First-principles data

ordered Ta0.5Nb0.5MoAs4 [Pm] by HSE06 hybrid DFT => density of states within about 0.4 eV of the Fermi level 0.230 states/eV per atom, energy of mixing from NbMoAs4 and TaMoAs4 in the P2/m structure 0.089 meV/atom
BaCu3S3 [R-3] by optB88-vdW => density of states within about 0.4 eV of the Fermi level 0.644 states/eV per atom
A15 PdV3, iron dopant on a palladium site, 12.5% Fe substitution by MS-PBEl => density of states within about 0.4 eV of the Fermi level 1.185 states/eV per atom
Co3Ag2Cu3 [Cm], neutral Cu vacancy (next to 3 Ag, 5 Co and 4 Cu), 24-atom cell by r2SCAN meta-GGA => density of states within about 0.4 eV of the Fermi level 0.572 states/eV per atom, spin polarisation near the Fermi level -51.44 %, net spin moment of the cell 17.11 μB, largest spin moment on one atom 1.986 μB
Al7La6 [R-3m] by r2SCAN+rVV10 => density of states within about 0.4 eV of the Fermi level 0.644 states/eV per atom
C3HfN3Nb5 [P3m1], neutral carbon-on-nitrogen antisite (site 2 of 3), 48-site supercell by HSE06 hybrid DFT => density of states within about 0.4 eV of the Fermi level 0.254 states/eV per atom
Pd3Se8 [R-3], iron dopant on a palladium site, sublattice concentration 1/9 by r2SCAN meta-GGA => density of states within about 0.4 eV of the Fermi level 0.505 states/eV per atom
Ag5Se [P-62m], sulfur dopant on a selenium site, sublattice concentration 1/6 by HSE06 hybrid DFT => density of states within about 0.4 eV of the Fermi level 0.176 states/eV per atom
Sr2Pd3AgBi4 [P-4m2], neutral Sr vacancy, 30-atom cell by HSE06 hybrid DFT => density of states within about 0.4 eV of the Fermi level 0.409 states/eV per atom
La3P2Rh9 [P-3m1], neutral lanthanum vacancy (site 2 of 2), 28-site supercell by vdW-DF-cx => density of states within about 0.4 eV of the Fermi level 0.807 states/eV per atom
Al3Ni5 [Cmmm], gold dopant on a nickel site (next to 6 Al and 6 Ni), sublattice concentration 1/20 by SG4 => density of states within about 0.4 eV of the Fermi level 0.471 states/eV per atom
Al3As2Sb [Cmcm] by r2SCAN meta-GGA => density of states within about 0.4 eV of the Fermi level 0.267 states/eV per atom, shear modulus (Hill average) 32.35 GPa, Young's modulus (Hill average) 85.58 GPa, energy of mixing from AlAs and AlSb in the P63/mmc structure 22.03 meV/atom, Poisson's ratio (Hill average) 0.323, longitudinal speed of sound in a polycrystal 5.017 km/s
anti-ThCr2Si2-type BiLa2O2, ruthenium dopant on a bismuth site, sublattice concentration 1/5 by r2SCAN meta-GGA => density of states within about 0.4 eV of the Fermi level 0.207 states/eV per atom, spin polarisation near the Fermi level -13.90 %, net spin moment of the cell 1.988 μB, largest spin moment on one atom 2.315 μB
Ta2W3 [P4/mmm], vanadium dopant on a tungsten site (site 3 of 4), sublattice concentration 1/24 by OFR2 => density of states within about 0.4 eV of the Fermi level 0.650 states/eV per atom
Ba2Ga5InSr3 [P-6m2], scandium dopant on a strontium site (14-fold site), sublattice concentration 1/12 by r2SCAN+SOC => density of states within about 0.4 eV of the Fermi level 0.558 states/eV per atom
Si3Ti5 [I4/mcm], tin dopant on a silicon site (10-fold site), sublattice concentration 1/12 by DFT (PBEsol) => density of states within about 0.4 eV of the Fermi level 1.045 states/eV per atom
FeCoMn4 [P21/m] by DFT (PBEsol) (remark: doubtful) => density of states within about 0.4 eV of the Fermi level 1.228 states/eV per atom, spin polarisation near the Fermi level 9.36 %, largest spin moment on one atom 1.496 μB
Al4CrHf [Pmma], neutral chromium vacancy, 24-site supercell by HSE06 hybrid DFT => density of states within about 0.4 eV of the Fermi level 0.351 states/eV per atom, spin polarisation near the Fermi level 2.41 %, net spin moment of the cell 8.164 μB, largest spin moment on one atom 2.994 μB
MgNSc3 [P1], arsenic dopant on a nitrogen site (site 2 of 2), sublattice concentration 1/6 by HSEsol => density of states within about 0.4 eV of the Fermi level 0.601 states/eV per atom
La5GaAl2 [I4/mcm], Zn substituting for Al, 1 in 8 by r2SCAN meta-GGA => density of states within about 0.4 eV of the Fermi level 0.984 states/eV per atom
L10 FeNi [P4/mmm] by r2SCAN+rVV10 => density of states within about 0.4 eV of the Fermi level 0.614 states/eV per atom, spin polarisation near the Fermi level -57.99 %, largest spin moment on one atom 2.962 μB; vs lab value: FeNi (alloy, Fm-3m): ordered moment 2.6 μB (for Fe, neutron diffuse scattering)
AlCuNi2 [I4/mmm] by N12 => density of states within about 0.4 eV of the Fermi level 0.369 states/eV per atom
Mn6CN2 [P-31m], S substituting for N, 1 in 6 by DFT (PBEsol) => density of states within about 0.4 eV of the Fermi level 0.892 states/eV per atom, spin polarisation near the Fermi level 12.23 %, net spin moment of the cell 32.12 μB, largest spin moment on one atom 1.845 μB
GeHf3Si2Ti3 [P31m], tantalum dopant on a hafnium site, sublattice concentration 1/9 by HSE06 hybrid DFT => density of states within about 0.4 eV of the Fermi level 0.366 states/eV per atom